Within DFT-LDA, SrSiS3 [Pm-3m] is found to have a calculated band gap E$_{g}$ of 0.00 eV.

Within HSEsol, PuIn2 [Cmmm] (+1.5% biaxial strain in the (100) plane) (remark: not the ground state) is found to have a calculated band gap E$_{g}$ of 0.00 eV.

C$_{9}$H$_{8}$INO$_{2}$S [P-1] (at 3 GPa) was studied in r2SCAN+D3(BJ), where its calculated band gap E$_{g}$ equals 2.64 eV.

Within HSEsol, cubic Sc$_{3}$In is found to have a calculated band gap E$_{g}$ of 0.00 eV.

Within r2SCANh, NaSnF$_{2}$I [P2$_{1}$/m] is found to have a calculated band gap E$_{g}$ of 3.73 eV.

HfCo2Sn [Pm-3m] was studied in WC, where its calculated band gap E$_{g}$ equals 0.00 eV.

Rb$_{2}$Ag$_{2}$ZrSe$_{4}$ [C222] was studied in HSE, where its calculated band gap E$_{g}$ equals 2.51 eV.

Within HSE, Sc$_{2}$CuInO$_{5}$ [P3m1] (at 9 GPa) is found to have a calculated band gap E$_{g}$ of 0.32 eV.

Within LC-ωPBE, RhTeCl [C2/m] is found to have a calculated band gap E$_{g}$ of 6.20 eV. In the lab, it shows a band gap of 0.7 eV (295 K, transmission EELS excitation onset).

Pb$_{3}$Zn$_{3}$S$_{2}$Se$_{4}$ [Cm] was studied in HSE, where its calculated band gap E$_{g}$ equals 1.59 eV.

Na$_{2}$AlGaTe$_{4}$ [Pc] (on the lattice of Cu2AlGaTe4) was studied in HSE, where its calculated band gap E$_{g}$ equals 1.96 eV.

MgCoNi$_{3}$O$_{8}$ [R-3m] (+1.5% biaxial strain in the (11-20) plane) was studied in HISS, where its calculated band gap E$_{g}$ equals 0.00 eV.

Within DFT-LDA, C$_{14}$H$_{8}$S$_{2}$ [P2$_{1}$/c] (at 8 GPa) is found to have a calculated band gap E$_{g}$ of 1.87 eV.

Within DD-RSH-CAM, C7H10O5 [P21] (at 0.5 GPa) is found to have a calculated band gap E$_{g}$ of 9.55 eV.

Within DD-r2SCANH, GeF4 [C2/c] (+2% biaxial strain in the (010) plane) is found to have a calculated band gap E$_{g}$ of 13.22 eV.

YSeCl [Pmmn] was studied in GLLB-SC, where its calculated band gap E$_{g}$ equals 4.25 eV.

Within DSH, C$_{6}$H$_{22}$Br$_{4}$N$_{2}$Sn [P-1] is found to have a calculated band gap E$_{g}$ of 6.90 eV.

Sr$_{2}$GeO$_{4}$ [I4/mmm] was studied in HSE, where its calculated band gap E$_{g}$ equals 4.54 eV.

Within GGA-PBEsol, Cs2TaBr6 [P-3m1] is found to have a calculated band gap E$_{g}$ of 0.00 eV.

Within LAK, Rb$_{2}$SrSn$_{2}$S$_{4}$ [C2/m] is found to have a calculated band gap E$_{g}$ of 1.19 eV.

Within HSE, Sc4SbS2 [Cmcm] (-1.5% biaxial strain in the (001) plane) is found to have a calculated band gap E$_{g}$ of 0.00 eV.

Within GW (G0W0 from r2SCAN), PbCd$_{2}$ZnSe$_{4}$ [Pm] is found to have a calculated band gap E$_{g}$ of 1.40 eV.

Within PBEsol+DMFT, ZrMnZn$_{3}$Hg [R3m] (+2.4% uniaxial strain along [0001]) is found to have a calculated band gap E$_{g}$ of 0.00 eV.

MnZrO$_{3}$ [R3c] (-0.75% biaxial strain in the (0001) plane) was studied in r²SCAN, where its calculated band gap E$_{g}$ equals 2.81 eV.